Calculated properties

crystal & symmetry & case & method & volume [Å³ per atom] & measured \\
\hline
scandium titanium tantalum oxide (ScTi$_{2}$TaO$_{8}$) & I-4m2 & - & GGA-PBEsol & 11.7 & - \\
HfO2 & P42/nmc & at 2.5 GPa & vdW-DF3-opt1 & 10.8 & HfO2 (P21/c) at ambient pressure: volume 11.53 Å³/atom (diffraction) \\
Be4SO3 & Amm2 & -1% biaxial strain in the (001) plane & optB86b-vdW & 8.9 & - \\
ordered Sr$_{2}$Zn$_{0.5}$Cd$_{0.5}$Bi$_{2}$ & Cm & biaxial ε$_{∥}$ = +2.4%, (001) plane & r2SCAN meta-GGA & 35.5 & - \\